Simulation summary

Crystal & Space group & Case & Method & Mean atomic volume [Å^3/atom] & measured \\
\hline
demicheleite-(Br) (BiSBr) & - & - & PET-MAD-S 1.6+D3(BJ) (machine-learned potential) & 28 & volume 26.00 Å³/atom (diffraction) \\
Sc$_4$Co$_7$Ge$_6$ & Im$\bar{3}$m & +1.6% uniaxial strain along [111] & LDA & 13 & - \\